{"formula": "(010)-oriented VRbO3 surface", "sg": "Pbcm", "case": "22.6 Å thick", "expt.": "bulk VRbO3 (Pbcm): band gap 3.1 eV (powder, 295 K, diffuse reflectance)", "xc": "HSE06", "calculated min. direct gap [eV]": 4.425}
{"formula": "TlLi2Cl3", "case": "(010)-cut slab, film thickness ~8 Å, plane indexed on the ordered lattice, Cs replacing the outermost Tl atoms", "xc": "HSE06", "calculated min. direct gap [eV]": 5.309}
{"formula": "Sn4GeTe5", "sg": "R-3m", "case": "(11-20) surface, 4.4 Å film", "xc": "HISS", "calculated min. direct gap [eV]": 1.104}
{"formula": "Li2FrAs", "case": "(010)-cut slab, film thickness ~14 Å, plane indexed on the ordered lattice, In replacing the outermost Li atoms", "xc": "HSE06", "calculated min. direct gap [eV]": 1.605}
{"formula": "Zr2Hf3SSe9", "sg": "Cm", "case": "two-dimensional structure, layer number N = 1", "xc": "optB88-vdW", "calculated min. direct gap [eV]": 0.626}
{"formula": "(010)-oriented HfBa2OS3 surface", "sg": "Immm", "case": "7.5 Å thick", "xc": "r²SCAN", "calculated min. direct gap [eV]": 1.507}
{"formula": "BiCuBaTe3", "sg": "P2_1/m", "xc": "HSE06", "calculated min. direct gap [eV]": 1.263}
{"formula": "CaSrGe", "sg": "P4/nmm", "xc": "HSE06", "calculated min. direct gap [eV]": 1.137}
{"formula": "Ag2ZnSiS4", "sg": "Pmn21", "expt.": "Ag2ZnSiS4 (Pc): optical gap 3.28 eV", "xc": "HSE06", "calculated min. direct gap [eV]": 2.510}
{"formula": "MoSeTe", "sg": "P63mc", "case": "sheet, 1 layer", "xc": "sX-LDA", "calculated min. direct gap [eV]": 1.512}
{"formula": "(010)-oriented Sn5SrTe6 surface", "sg": "C2/m", "case": "20.2 Å thick", "xc": "HISS", "calculated min. direct gap [eV]": 0.822}
{"formula": "MgZnS2", "sg": "Pnma", "xc": "HISS", "calculated min. direct gap [eV]": 4.259}